| formula | symmetry | case | method | result | measured |
|---|---|---|---|---|---|
| ordered CdSe$_{0.5}$Te$_{0.5}$ | P3m1 | +2.25% biaxial strain in the (0001) plane, other dimensions held | HSE06@PBE | calculated smallest direct gap 0.812 eV | - |
| ordered GeHf$_{0.5}$Ti$_{0.5}$O$_4$ | Immm | - | PBEsol | density 6.623 g/cm³; mean distance to the nearest neighbour 1.928 Å; lattice constant a 5.931 Å; lattice constant b 6.450 Å; lattice constant c 6.549 Å; mean distance from the Ge site to its 6 nearest neighbours 1.920 Å | - |
| LiV2O4 | P21/m | -3% uniaxial strain along [001] | PBE | longest distance from O to its first shell of neighbours 2.134 Å | - |
| PdPt3Si4 | Amm2 | - | PBEsol | longest distance from Pd to its first shell of neighbours 2.542 Å | - |
| sodium sulfide (Na$_2$S) | P6$_3$/mmc | - | LDA | volume 19 Å³ per atom | Na2S (Fm-3m): volume 23.39 Å³/atom (diffraction) |
| ordered CuIn$_{0.5}$Ga$_{0.5}$O$_2$ | C2/m | +2% uniaxial strain along [001] | PBEsol | volume 12 Å³ per atom | - |
| CV$_2$ | P-3m1 | - | PBEsol | volume 11 Å³ per atom | CV2 (Pbcn): volume 10.99 Å³/atom (diffraction) |
| N$_2$SnV | R-3m | - | PBEsol | volume 12 Å³ per atom | - |